DFT results

Within DFT (PBE), HfZrN2 (Fdd2) is found to have a volume of 12.0 Å³/atom.
Within DFT (PBEsol), Cr3ZrCN3 (P3m1) is found to have a volume of 9.0 Å³/atom.
Within DFT (PBE), TiWCo2 (P4/mmm) is found to have a density of states within about 0.2 eV of the Fermi level of 0.979 states/eV per atom and a mean Fermi velocity of 3.015 10⁵ m/s.
Within PBE+D3(BJ)+SOC, In3GaP4 (P-43m) (biaxially strained by +2.4% in the (111) plane) is found to have a computed smallest direct gap of 0.308 eV. Measurements on In0.75Ga0.25P (P63mc) find a band gap of 1.6 eV (nanostructure, 10 K, photoluminescence assigned to band-to-band emission).